Q: What does GLLB-SC give for cubic SrSnO3 (Pm-3m) (remark: doubtful)?
A: The hole conductivity effective mass (directional harmonic mean) is 1.472 m0.

Task: estimate the DFT (r2SCAN) result for HfZrH4 (R-3m).
Answer: DOS near EF (about ±0.4 eV) 0.262 states/eV per atom

Q: What does DFT (r2SCAN) give for AlIn2P2Sb (I-4m2) (+1.5% biaxial strain in the (001) plane)?
A: The computed lowest direct bandgap is 0.789 eV.

Task: estimate the PET-OMat-S (machine-learned potential) result for SnGeO4 (P21/c) (-0.75% biaxial strain in the (100) plane).
Answer: volume 11 A^3/atom

Q: What does DFT-PBEsol give for NiCo2PtSi8 (R3m)?
A: The DOS near EF (about ±0.4 eV) is 0.231 states/eV per atom.

Q: What does HSE06@PBE give for double perovskite barium yttrium niobate?
A: The computed band gap Eg is 4.8 eV.
Measurements on Ba2YNbO6 (Fm-3m) find a band gap of 3.8 eV (powder, diffuse reflectance).

Q: What does SevenNet-l3i5 (machine-learned potential) give for 4H-ZnS (P63mc)?
A: The volume is 20 A^3/atom.
In experiments on ZnS (P63mc), the volume is 19.81 Å³/atom (4-layer polytype, diffraction).

Task: estimate the MACE-MPA-0 (machine-learned potential) result for Mo4CoPtNi2 (P4/mmm).
Answer: volume 14 A^3/atom

Task: estimate the rev-vdW-DF2 result for In2SeS (C2/m).
Answer: volume 28 A^3/atom

Q: What does PBE+D3(BJ) give for Hg2Sb2Te5 (P3m1) (P3m1 order with 43% unlike pairs) (remark: doubtful: it includes the strain energy of another functional's geometry)?
A: The total energy minus that of the P-3m1 configuration in which 29% of pairs are unlike is 33.76 meV per atom.

Task: estimate the HSE06@PBE result for YLuSi2O7 (C2) (+1% uniaxial strain along [001]).
Answer: computed lowest direct bandgap 6.815 eV

Task: estimate the PET-OMAD-S (machine-learned potential) result for Zr2MgN3Cl (P4/mmm).
Answer: volume 14 A^3/atom

Q: What does DFT (LDA) give for Co7Sc4Ge6 (Im-3m) (+1.6% uniaxial strain along [111])?
A: The DOS near EF (about ±0.4 eV) is 0.597 states/eV per atom, the energy difference ΔE with respect to the unstrained lattice is 2.901 meV per atom and the uniaxial stress (+ tensile, − compressive) is 4.321 GPa.

Q: What does rSCAN give for a two-dimensional structure of tungsten(IV) selenide (WSe2) (+4% biaxial strain in its plane)?
A: The ionisation energy is 5.4 eV.

Q: What does PET-MAD-S 1.6 (machine-learned potential) give for Ge7C (P3m1) (-0.8% biaxial strain in the (0001) plane)?
A: The volume is 20 A^3/atom.

Task: estimate the DFT-PBEsol result for disodium selenite (Na2SeO3) (P321) (+1.5% biaxial strain in the (0001) plane).
Answer: unit cell dimension a 5.676 Å, length of lattice vector c 6.274 Å, density ρ 3.282 g/cc, average nearest-neighbor distance 1.960 Å, distance from sodium to the closest atom in its first coordination shell 2.392 Å and longest center-to-vertex distance in the Na coordination polyhedron 2.509 Å
Experiment gives unstrained Na2SeO3 (monoclinic, P21/c) a density of 3.4 g/cm³.